First-principles data

Formula; Symmetry; System; Method; Remark; Result; experimental value
rhombohedral CaGa2N2; R-3m; -; HSE06 hybrid DFT; -; theoretical direct band gap 2.35 eV; -
tetragonal C5Th4U; I4/m; -; r2SCAN meta-GGA; -; "crystal density 11.03 g/cm3; energy relative to the most stable decomposition products 4 meV per atom; cohesive energy 7.12 eV atom⁻¹; electronic density of states at the Fermi level N(E_F) 0.42 per eV per atom"; -
triclinic Cl2F3HP2; P1; -; r2SCAN meta-GGA; -; net spin moment 0.0 Bohr magnetons per atom; -
orthorhombic NiO8Sr4Ta; Imma; -; r2SCAN+U; the magnetic order is undecided; net spin moment 0.1 Bohr magnetons per atom; -
LuPt; Pm-3m; -; DFT (PBE); -; mean atomic volume 20 Å^3/atom; -
rhombohedral I9Y; R-3c; -; r2SCAN+rVV10; -; enthalpy of formation -0.6 eV atom⁻¹; -
hexagonal AsSb2Zr6; P-62m; -; r2SCAN meta-GGA; -; enthalpy of formation -0.8 eV atom⁻¹; -
monoclinic BiKSe2; C2/c; -; r2SCAN meta-GGA; -; theoretical VBM–CBM gap 1.6 eV; BiKSe2 (R-3m): optical gap = 1.09 eV (at room temperature, by diffuse reflectance, on a powder)
monoclinic BiHf2NaO6; C2/m; -; HSE06 hybrid DFT; -; theoretical direct band gap 4.37 eV; -
γ-lithium thiophosphate; -; -; r2SCAN+rVV10; -; enthalpy of formation -1.1 eV atom⁻¹; -
trigonal Cl8Mn5; P-3m1; -; r2SCAN+U+rVV10; -; "crystal density 3.12 g/cm3; energy relative to the most stable decomposition products 75 meV per atom"; -
Li2CdSiS4; Pmn21; -; HSE06 hybrid DFT; -; theoretical VBM–CBM gap 3.9 eV; band gap = 3.76 eV (orthorhombic)
FeCrVO7; R3; -; r2SCAN+U; -; theoretical VBM–CBM gap 2.3 eV; -
SnGeTe2; R-3m; -; r2SCAN+rVV10; -; mean atomic volume 29 Å^3/atom; -
tetragonal Fe2Si2Sr; I4/mmm; no spin; r2SCAN meta-GGA; -; theoretical VBM–CBM gap 0.0 eV; -
rhombohedral BiSbSe2Te; R3m; -; r2SCAN+D3; -; "crystal density 6.84 g/cm3; energy relative to the most stable decomposition products -4 meV per atom"; -